First-principles data

PBEsol predicts that NbAs (I41md) (remark: without LO-TO splitting) has a top optical phonon of 274 cm⁻¹. Measurements on it find a highest zone-centre phonon of 268.2 cm⁻¹ (non-centrosymmetric body-centred tetragonal (NbAs type), single crystal, 300 K, polarized micro-Raman).